At the r2SCAN meta-GGA level, K3Sb (P63/mmc) shows a magnetic moment per atom of 0.00 μ_B/atom.
At the the RPA on the volume (on r2SCAN's orbitals) level, Fe5B6 (Cmmm) shows a RPA atomic volume of 8.01 Å³ per atom.
At the r2SCAN+rVV10 level, Cu3Ga3Te4Se2 (C2) shows a magnetic moment per atom of 0.00 μ_B/atom.
At the r2SCAN+U level, MnSbO3 (Pnma) shows a volumetric mass density of 4.95 g/cm³ and a formation energy with respect to competing phases of 158 meV atom⁻¹.
According to r2SCAN+DMFT at 600 K, paramagnetic, Mn2GeS4 (Pnma) has a maximum instantaneous local moment along a single axis (DMFT) of 4.79 μ_B, a maximum persistent local moment μ_loc (one Cartesian component, paramagnetic DMFT) of 4.77 μ_B and a DMFT band gap in the paramagnetic phase of 1.65 eV.
At the r2SCAN meta-GGA level, a (1 0 5)-oriented surface of MgNi2Si2 (I4/mmm) (spin-paired calculation) shows an E_vac − E_F of 4.18 eV.
According to HSEsol, Zn4TeSe3 (P-43m) has a cell volume per atom of 23.7 Å³ per atom.
In the lab, Sr2Cu2CoO2S2 (I4/mmm) shows an ordered moment of 3.8 μB (for Co, 5 K, powder neutron diffraction). At the HSEsol level, Sr2Cu2CoO2S2 (I4/mmm) (remark: the magnetic order is undecided) shows a highest magnetic moment on any atom of 2.46 μ_B and a net magnetization of 0.00 T.
According to r2SCAN meta-GGA, a (11-21)-oriented surface of Ti2Mn3Si (P63/mmc) has a surface energy per unit area of 2.20 J m⁻².
According to r2SCAN+rVV10, the (201) surface of YSb3S6 (P21/m) (remark: perhaps lowered by a distortion) has a surface energy per unit area of 0.33 J m⁻².
According to AFQMC on cohesion (against r2SCAN+rVV10), defect chalcopyrite mercury indium selenide has a cohesive energy correction ΔE_coh from AFQMC of -0.09 eV per atom.
According to r2SCAN meta-GGA, Ge2Te3 (C2) has a cell volume per atom of 36.0 Å³ per atom.